Simulation summary

PBEsol gives KScHf₂O₆ (#38) a mean atomic volume of 14 Å3/atom.

PBE gives Pb₄C₃Ge (#215) a mean atomic volume of 22 Å3/atom.

MACE-MPA-0+D3(BJ) (machine-learned potential) gives W₄S₅Se₃ (#156) a mean atomic volume of 19 Å3/atom.

rigid-ion Morse (force field) gives ZrTi2O6 (C2) (-1.5% biaxial strain in the (100) plane) a mean atomic volume of 21 Å3/atom.

PET-OMat-S (machine-learned potential) gives ZnCd₃O₄ (#215) ((111) plane strained biaxially by +1%) a mean atomic volume of 16 Å3/atom.

PET-OMat-S+D3(BJ) (machine-learned potential) gives tetradymite-type Sb₂SeTe₂ (#166) a mean atomic volume of 30 Å3/atom. Experiment gives it a volume of 30.32 Å³/atom (302 K, diffraction).

rVV10 predicts that MnI2 (C2/m) has a mean atomic volume of 34 Å3/atom.

PET-OMat-S (machine-learned potential) predicts that LaAl₃C₃ (#194) (9 GPa) has a mean atomic volume of 13 Å3/atom.

PBEsol gives Co₂Ag₃Cu (#10) (1.5 GPa) a mean atomic volume of 14 Å3/atom.

SCAN predicts that PbSnSe2 (R-3m) has a mean atomic volume of 28 Å3/atom.

PBEsol gives Sn₃SiGe₄ (#215) ((001) plane strained biaxially by -2.4%) a mean atomic volume of 26 Å3/atom.

MACE-MPA-0 (machine-learned potential) predicts that NiSc2SnO6 (P-6m2) has a mean atomic volume of 12 Å3/atom.

PBEsol gives LaRhAs (#109) (uniaxial strain ε = -1.5% along [110]) a mean atomic volume of 21 Å3/atom. Experimentally, unstrained LaRhAs (I41md) has a volume of 21.84 Å³/atom (diffraction).

PBE predicts that W5Mo3 (P2) (at 12 GPa) has a mean atomic volume of 15 Å3/atom.

PBE predicts that Pd3Nb2S8 (Pbam) has a mean atomic volume of 22 Å3/atom.

rigid-ion Morse (force field) gives MgCo₃O₄ (#156) a mean atomic volume of 12 Å3/atom.

PBE predicts that hexagonal-diamond Ge (P63/mmc) (started as lonsdaleite) has a mean atomic volume of 24 Å3/atom. When Ge (Fd-3m) is measured, the volume is 22.64 Å³/atom (298 K, diffraction).

revPBE+D3(BJ) gives RbKO (#129) a mean atomic volume of 25 Å3/atom.

MACE-MPA-0 (machine-learned potential) predicts that Mg₂Zn₂SiGeO₈ (#44) has a mean atomic volume of 10 Å3/atom.

PET-OMat-S+D3(BJ) (machine-learned potential) predicts that In₂Ga₂SSe₃ (#156) has a mean atomic volume of 26 Å3/atom.

r²SCAN+D3(BJ) predicts that PbGeP₂ (#156) ((0001) plane strained biaxially by -1.2%) has a mean atomic volume of 27 Å3/atom.

PET-MAD-S 1.6 (machine-learned potential) predicts that Ni₂Cu₃ (#12) ((100) plane strained biaxially by -0.75%) has a mean atomic volume of 11 Å3/atom.

PBE predicts that TiNiSi4 (R-3m) has a mean atomic volume of 15 Å3/atom.

BLYP gives Pb₃HfTi₂O₉ (#65) (4 GPa) a mean atomic volume of 13 Å3/atom.

PET-OMat-S (machine-learned potential) predicts that Y₂NAs (#156) has a mean atomic volume of 25 Å3/atom.

SevenNet-0 (machine-learned potential) gives Pb2SnZrO6 (P4/mmm) (at 12 GPa) a mean atomic volume of 14 Å3/atom.

PBEsol gives CsRbSnF6 (P3m1) (-1% biaxial strain in the (10-10) plane) a mean atomic volume of 18 Å3/atom.

PBE gives Na2TeO (P31m) a mean atomic volume of 24 Å3/atom.

PET-OMAD-S (machine-learned potential) predicts that klockmannite CuSe (3 GPa) has a mean atomic volume of 19 Å3/atom. In the lab, CuSe (P63/mmc) at ambient pressure shows a volume of 19.31 Å³/atom (diffraction).

PBEsol gives Fe₃PdB₂ (#42) a mean atomic volume of 10 Å3/atom.

r²SCAN predicts that Mg2TlCd (F-43m) has a mean atomic volume of 23 Å3/atom.

PET-OMat-S (machine-learned potential) gives Nb₂RuCu (#99) a mean atomic volume of 16 Å3/atom.